{"formula": "NbFe6Ge6", "sg": "#191", "xc": "PBE", "DOS within ~0.4 eV of EF [states/eV per atom]": 0.859, "degree of spin polarisation around EF [%]": -22.65, "highest spin magnetic moment among all atomic sites [μ_B]": 1.993, "measured": "ordered moment = 2.05 μB (for Fe, 2 K, powder neutron diffraction)"}
{"formula": "TaNbW2S8", "sg": "#25", "xc": "GFN1-xTB (tight binding)", "DOS within ~0.4 eV of EF [states/eV per atom]": 0.448}
{"formula": "CsOs2O6", "sg": "#141", "case": "neutral vacancy on the O sublattice, simulation box of 36 atoms", "xc": "PBE", "remark": "doubtful: the average over energy may be far from the value at the Fermi level itself, and can even change the other way", "DOS within ~0.4 eV of EF [states/eV per atom]": 0.543}
{"formula": "CSi3", "sg": "#156", "case": "neutral vacancy on the C sublattice, simulation box of 36 atoms", "xc": "RPBE", "DOS within ~0.4 eV of EF [states/eV per atom]": 0.164}